Calculated properties

With DFT-PBE, we obtain for NaCl-type thallium(I) bromide (same cell size and shape as TlCl) a mean nearest-neighbour (NN) spacing of 3.264 Å and an average of the 6 shortest interatomic distances from the Br site of 3.264 Å.
With MACE-MPA-0 (machine-learned potential), we obtain for GaAlNP in Cm, #8 ((001) biaxial strain, ε = +1.6%) an E_strained − E_unstrained of 3.751 meV per atom and an avg. in-plane stress (+ = tension) of 2.428 GPa.
With DFT-HSE06, we obtain for a sheet of tungsten disulphide an EA of 3.80 eV.
With DFT-r2SCAN, we obtain for BaSrHf₂O₆ in P4/mmm, #123 an atomic volume of 14.1 Å³/atom.
With MACE-MPA-0 (machine-learned potential), we obtain for HfZrSi₂O₈ in I-4m2, #119 ((110) biaxial strain, ε = +1%) an atomic volume of 11.3 Å³/atom.
With SevenNet-0 (machine-learned potential), we obtain for VSn3S7Te in R3m a G_H of 14.06 GPa, an isotropic Young's modulus in the Voigt–Reuss–Hill (VRH) scheme of 36.72 GPa, an elastic tensor component C11 of 49.49 GPa, an elastic tensor component C12 of 20.65 GPa, an elastic tensor component C13 of 21.10 GPa and an elastic tensor component C33 of 60.75 GPa.
With PET-MAD-S 1.6 (machine-learned potential), we obtain for Cs₃FBr₂ in P-6m2, #187 an atomic volume of 40.3 Å³/atom.
Calculations on Pt2Al3 in P-3m1 with CHGNet 0.3.0 (machine-learned potential) (remark: without LO-TO splitting) yield a highest optical phonon frequency at Γ of 282 cm-1.
Calculations on barium bromide in Fm-3m, #225 (same cell size and shape as BaCl₂) with DFT-PBEsol yield a calculated bandgap energy of 4.60 eV.
With PET-OMAD-S (machine-learned potential), we obtain for Sc4In3N7 in R3m (remark: without LO-TO splitting) a highest optical phonon frequency at Γ of 632 cm-1.
With MACE-MPA-0+D3(BJ) (machine-learned potential), we obtain for CuAu-ordered GaAlN2 in P-4m2 (+2% biaxial strain in the (001) plane) an atomic volume of 11.1 Å³/atom.
With DFT-r2SCAN, we obtain for Ga₃Al₅As₈ in P3m1, #156 ((11-20) biaxial strain, ε = -2.4%) a hole eff. mass (directional harmonic avg.) of 0.271 m_0, an E_strained − E_unstrained of 13.45 meV per atom and an avg. in-plane stress (+ = tension) of -3.938 GPa.
With DFT-r2SCAN, we obtain for CrCuSeTe in P3m1, #156 ([0001] axis strained uniaxially by +1.6%) a net magnetization of 0.75 Bohr magnetons per atom.
Calculations on Y2GaScN4 in P3m1 (at 3 GPa) with DFT-PBE yield an electron effective mass m* of 0.31 m_0.
Calculations on C14 ZrMn₂ with LAK (remark: doubtful: it includes the strain energy of another functional's geometry) yield a ΔE_f of 0.39 eV atom⁻¹. Measurements on it find a formation enthalpy of -0.256 eV/atom (powder, high-temperature direct synthesis calorimetry).
With DFT (LDA), we obtain for Zr₂S₃Se in P3m1, #156 a ΔE_f of -1.60 eV atom⁻¹.
With MEAM (force field), we obtain for rocksalt titanium monocarbide ((111) biaxial strain, ε = +3%) (remark: without LO-TO splitting) a highest optical phonon frequency at Γ of 692 cm-1.
Calculations on alpha-quartz silicon dioxide in P3₁21, #152 with MS2 yield a calculated bandgap energy of 6.10 eV. In the lab, it shows a band gap of 9.0 eV (quartz, approximate).
With PBE+U, we obtain for nickel(II) hexafluoroantimonate in I-42d, #122 a ΔE_f of -2.56 eV atom⁻¹.
With DFT-PBE, we obtain for Co₂PtNi in Pmmm, #47 a net magnetization of 1.13 Bohr magnetons per atom.
With DFT-PBEsol, we obtain for PtFe in R-3m, #166 ((0001) biaxial strain, ε = -1%) (remark: not the ground state) an atomic volume of 13.2 Å³/atom. When unstrained PtFe (P4/mmm) is measured, the volume is 13.80 Å³/atom (diffraction).
With DFT-PBEsol, we obtain for a sheet of ZrSeTe (uniaxial ΔL/L_0 = -2% along the in-plane direction orthogonal to a shortest lattice vector) an electronic DOS in a window of about ±0.2 eV centered on the Fermi energy of 0.299 states/eV per atom, an E_strained − E_unstrained of 2.189 meV per atom and an in-plane uniaxial stress (+ tensile, − compressive) of -0.778 N/m.
Calculations on zincblende SiGe ([111] axis strained uniaxially by -2%) with DFT (LDA) yield a hole eff. mass (directional harmonic avg.) of 0.145 m_0, an E_strained − E_unstrained of 4.601 meV per atom and a tension-positive uniaxial stress of -3.589 GPa.
With PET-OMat-S+D3(BJ) (machine-learned potential), we obtain for MoSeTe in P6₃mc, #186 ((0001) biaxial strain, ε = +0.5%) an E_strained − E_unstrained of 0.646 meV per atom and an avg. in-plane stress (+ = tension) of 0.943 GPa.